DFT results

[r2SCAN] monoclinic Cu2SO5 in C2/m, Bi substituting for Cu (Bi_Cu) (4-fold site), 25% Bi: cell parameter a = 10.53 Å, lattice parameter b = 6.527 Å, c = 7.837 Å, ⟨d_NN⟩ (dopant site, 4-fold coordination) = 2.351 Å, relative change in mean atomic volume = 15.93 %
[r2SCAN] cubic HfPtCuIn (110) surface in F-43m, 4.6 Å film: electronic density of states near the Fermi level (within about 0.2 eV) = 0.613 states/eV per atom
[PBEsol+D3(BJ)] monoclinic ordered CdSe0.2Te0.8 in Cm, S substituting for Te (S_Te) (site 2 of 2), 1 in 12: calculated max. energy gap near E_F = 0.510 eV, calculated HOMO-LUMO gap = 0.510 eV [observed: undoped CdSe0.2Te0.8 (alloy, F-43m): band gap = 1.43 eV (photoluminescence)]
[HSE06] Ir2IBr5 in P1: CBM effective mass = 0.95 m0
[PBEsol+SOC] cubic YU3Bi4 in Pm-3m: magnetic moment per atom = 0.8 Bohr magnetons per atom
[PBEsol] BaB2GeO6 in R-3, Al substituting for B, 7.14% Al: calculated max. energy gap near E_F = 4.114 eV, calculated HOMO-LUMO gap = 4.114 eV
[HSE06] monoclinic TiCu3O4 in Cm, Zn substituting for Cu (Zn_Cu) (3-fold site), 1 in 9 (remark: doubtful: the average over energy may be far from the value at the Fermi level itself, and can even change the other way): electronic density of states near the Fermi level (within about 0.4 eV) = 0.119 states/eV per atom
[r2SCAN] La2Au4Ga3Sb in P-4m2, neutral Ga-on-Au antisite (site 2 of 3), 30-atom cell: electronic density of states near the Fermi level (within about 0.4 eV) = 0.410 states/eV per atom
[r2SCAN] trigonal Nb3Mo3CN5 in P3m1, neutral N vacancy defect (Vac_N) (site 5 of 5), 48-atom cell: electronic density of states near the Fermi level (within about 0.4 eV) = 0.495 states/eV per atom
[BEEF-vdW] monoclinic YCu4Ga8 in C2/m, neutral Ga antisite on the Cu site (Ga_Cu), 26-atom cell: electronic density of states near the Fermi level (within about 0.4 eV) = 0.304 states/eV per atom
[PBEsol] BaRh2Zn in R3m, (11-20) surface, 4.4 Å film: electronic density of states near the Fermi level (within about 0.2 eV) = 1.170 states/eV per atom
[OFR2] tetragonal Ti4Zn in I4/mmm: electronic density of states near the Fermi level (within about 0.4 eV) = 1.212 states/eV per atom
[r2SCAN] Au3In, (001) surface slab, about 10 Å thick, with Sb for the outermost In (remark: doubtful): electronic density of states near the Fermi level (within about 0.2 eV) = 0.280 states/eV per atom
[TASK] rhombohedral ordered ZnS0.6Te0.4 in R3m: calculated max. energy gap near E_F = 1.591 eV, calculated HOMO-LUMO gap = 1.591 eV
[HSE06] monoclinic ScSe2 (001) surface in C2/m, 5.2 Å film: valence band maximum below the vacuum level = 5.9 eV
[r²SCAN+rVV10] Sc8P3S4 in C2/m, neutral P vacancy (site 2 of 2), 30-atom cell, from the pure elements (remark: doubtful: it includes the strain energy of another functional's geometry): formation energy = 3.8 eV
[HSEsol] InMnF3 in Ama2, (100) surface, 6.1 Å film (remark: not the ground state): calculated band gap = 3.7 eV
[HSE06] stannite silver zinc tin sulfide: calculated max. energy gap near E_F = 1.452 eV, calculated HOMO-LUMO gap = 1.452 eV
[HSE06] TaMnTe2, neutral Mn vacancy in a sheet, 32-atom cell (remark: doubtful): WF = 4.3 eV
[r²SCAN+rVV10] RuRh3Co2Al6 in P4/mmm: electronic density of states near the Fermi level (within about 0.4 eV) = 0.290 states/eV per atom, spin polarization near the Fermi level = 14.87 %, largest local spin magnetic moment μ_spin = 0.608 μB
[rev-vdW-DF2] CaAg2SiSe4 in I222 (remark: doubtful: it includes the strain energy of another functional's geometry): heat of formation = -0.7 eV per atom
[PBEsol] rhombohedral Pt3B2 in R-3c, Ga substituting for B (Ga_B), 1 in 16: substitution energy = 0.3 eV
[r2SCAN] InAl3P4 in Pc, neutral In vacancy, 32-atom cell (remark: doubtful: the cell, or its vacuum, may be too small for this result): total magnetic moment per cell = 1 μB, largest local spin magnetic moment μ_spin = 0.395 μB
[PBEsol] orthorhombic lithium hydroxide in Ama2: Hill-averaged shear modulus G_H = 31.28 GPa, isotropic Young's modulus in the Voigt–Reuss–Hill (VRH) scheme = 78.04 GPa, VRH Poisson's ratio = 0.247, v_L (polycrystal) = 7.304 km/s, isotropic aggregate V_S = 4.232 km/s, Θ_D (elastic) = 711.6 K
[EAM (force field)] TiMo2Al in F-43m, (110) surface, 6.6 Å film: surface energy per unit area = 1.5 J/m2
[PBEsol] Sr2Ni2S5O in Amm2: heat of formation = -1.0 eV per atom
[HSE06] orthorhombic CdZn3S3Se in Pma2, neutral Zn vacancy defect (Vac_Zn) (next to 3 S and 1 Se), 32-atom cell (remark: doubtful: the moment doesn't fit the electron count, so bands are partly filled on this k-mesh): calculated max. energy gap near E_F = 2.178 eV, calculated HOMO-LUMO gap = 0.000 eV, total magnetic moment per cell = 0.750 μB, largest local spin magnetic moment μ_spin = 0.285 μB
[PET-MAD-S 1.6 (machine-learned potential)] monoclinic Ta4OsRu3 in C2: heat of formation = -0.3 eV per atom
[r2SCAN] trigonal TaSn2 in P3212, As substituting for Sn (As_Sn), 1 in 18: cell parameter a = 5.355 Å, c = 7.383 Å, ⟨d_NN⟩ (dopant site, 10-fold coordination) = 2.957 Å, relative change in mean atomic volume = -0.932 %
[HSE06] tetragonal MgNbPd6 in P4/mmm, neutral Mg antisite on the Nb site (Mg_Nb), 32-atom cell: electronic density of states near the Fermi level (within about 0.4 eV) = 0.471 states/eV per atom
[r²SCAN+rVV10] tetragonal Zr2CrIr2CuAl2 in P-4m2, Pt substituting for Ir (Pt_Ir) (site 2 of 2), 1 in 8: electronic density of states near the Fermi level (within about 0.4 eV) = 0.351 states/eV per atom, spin polarization near the Fermi level = 51.38 %, total magnetic moment per cell = 12.99 μB, largest local spin magnetic moment μ_spin = 3.404 μB
[HISS] monoclinic ordered GeS0.5Te0.5 in P21/m: calculated minimum direct band gap = 1.301 eV